## Pb2BiNbO6 in R3, no. 146
DFT-LDA results
electron effective mass: 0.82 m0

## Sn2S3Te in P3m1, no. 156, -1.5% uniaxial strain along [1-100]
DFT-LDA results
theoretical bandgap energy: 0.00 eV

## Ta3W2 in C2/m
r2SCAN meta-GGA results
d_avg (Ta site to first-shell neighbours): 2.956 Å

## Nb3VO10 in P1, no. 1, -1.6% biaxial strain in the (001) plane
HSE06 hybrid DFT results
theoretical bandgap energy: 3.40 eV

## In4Pb in P-3m1, no. 164
WC results
electronic DOS in a window of about ±0.2 eV centered on the Fermi energy: 0.441 states/eV per atom
elastic stiffness constant C11: 40.34 GPa
elastic stiffness constant C12: 37.35 GPa
elastic stiffness constant C13: 41.00 GPa
elastic stiffness constant C33: 45.55 GPa
elastic stiffness constant C44: 6.91 GPa

## In6N4PAs in P3m1, no. 156, -1% biaxial strain in the (0001) plane
r2SCAN meta-GGA results
lattice strain perpendicular to the (0001) planes: 0.705 %

## LuGaAl2O6 in P4/mmm
DFT (PBEsol) results
heat of formation: -2.38 eV/atom

## Mg3Pd4Ga2 in P-3m1, no. 164, -1.2% biaxial strain in the (0001) plane
MACE-MPA-0 (machine-learned potential) results
volume per atom: 15.6 Å³/atom

## CuMnO2 in P-1, no. 2, +2% biaxial strain in the (001) plane, other dimensions held
SCAN results
net magnetization: 0.00 μ_B/atom

## C10H6S2 in P-1
r2SCAN+D3(BJ)-ATM results
volume per atom: 11.3 Å³/atom
measured: volume = 11.80 Å³/atom (298 K, diffraction)

## alpha-caesium tetraiodocadmate in P21/m, no. 11
PET-MAD-S 1.6+D3(BJ) (machine-learned potential) results
bulk modulus K: 9 GPa

## Mg5TaO6 in C2/m, no. 12
PET-OMat-S (machine-learned potential) results
volume per atom: 10.3 Å³/atom

## CuSnSb2 in I-42d, no. 122, at 3 GPa
DFT (PBEsol) results
electronic DOS in a window of about ±0.2 eV centered on the Fermi energy: 0.481 states/eV per atom

## CdHg4Se3Te2 in Cm, no. 8
r2SCAN+rVV10 results
volume per atom: 31.1 Å³/atom

## Sr2Ca2Bi2Se in I4/mmm, no. 139, at 1 GPa
HSE06 hybrid DFT results
lattice constant a: 5.316 Å
cell parameter along the c axis: 17.34 Å
calculated density: 5.099 g/cc
⟨d_NN⟩: 2.970 Å

## CdGa2AsPO7 in R3
HSE06 hybrid DFT results
calculated density: 4.421 g/cc
⟨d_NN⟩: 1.772 Å
lattice constant a: 5.093 Å
cell parameter along the c axis: 23.56 Å
mean distance between the cadmium site and the 6 closest atoms: 2.399 Å

## NaO2Cl in C2/c
DFT (PBEsol) results
electron effective mass: 1.11 m0

## LaRuMnSi2 in I-4m2, no. 119
DFT (PBEsol) results
electronic DOS in a window of about ±0.4 eV centered on the Fermi energy: 0.619 states/eV per atom
spin polarization ratio near the Fermi energy: -20.18 %
largest atomic spin magnetic moment: 2.481 μ_B

## Cr2TiTe2Se2 in Cm, no. 8, -0.5% uniaxial strain along [100]
SOGGA11 results
electronic DOS in a window of about ±0.2 eV centered on the Fermi energy: 0.616 states/eV per atom
spin polarization ratio near the Fermi energy: 38.88 %
largest atomic spin magnetic moment: 3.090 μ_B

## Fe4PtNi in P6/mmm, -2% biaxial strain in the (0001) plane
DFT-LDA results
net magnetization: 1.23 μ_B/atom

## Rh3In4 in R-3m, no. 166
HSE06 hybrid DFT results
remark: doubtful: it includes the strain energy of another functional's geometry
heat of formation: -0.60 eV/atom

## Ni2CoAl3 in P4/mmm
DFT (PBEsol) results
heat of formation: -0.66 eV/atom

## FePt2Ni in P4/mmm
DFT-LDA results
electronic DOS in a window of about ±0.2 eV centered on the Fermi energy: 0.957 states/eV per atom
mean magnitude of the group velocity on the Fermi surface: 2.988 10⁵ m/s
spin polarization ratio near the Fermi energy: -55.41 %
largest atomic spin magnetic moment: 3.055 μ_B

## SnGe3S2TeSe in Cm, no. 8, at 0.5 GPa
MS-PBEl results
remark: doubtful: the gap is so narrow that the bands may be crossed or inverted
theoretical lowest direct band-gap energy E_dir: 0.203 eV

## CsNa2As in R-3m, no. 166
HSE06 hybrid DFT results
theoretical bandgap energy: 0.65 eV

## Fe3Ni in Cmmm
PBEsol+SOC results
remark: doubtful: it includes the strain energy of another functional's geometry
energy relative to the R-3m phase: -4.60 meV atom⁻¹

## Mg2Pb2SSe3 in P3m1, no. 156
GLLB-SC results
electron effective mass: 0.71 m0

## Ir3Co4Rh in P4mm
optPBE-vdW results
net magnetization: 0.77 μ_B/atom

## KNaPH in P3m1, no. 156
AM05 results
θ_D from the mean sound velocity: 262.9 K

## CoNi3Cu3 in I4mm, no. 107
MACE-MPA-0 (machine-learned potential) results
bulk modulus K: 169 GPa

## Sc2MnCo3 in P-3m1
PET-OMat-S (machine-learned potential) results
volume per atom: 14.0 Å³/atom

## CoNi7 in Fm-3m, no. 225
r2SCAN meta-GGA results
electronic DOS in a window of about ±0.2 eV centered on the Fermi energy: 1.028 states/eV per atom
spin polarization ratio near the Fermi energy: -77.19 %
largest atomic spin magnetic moment: 1.913 μ_B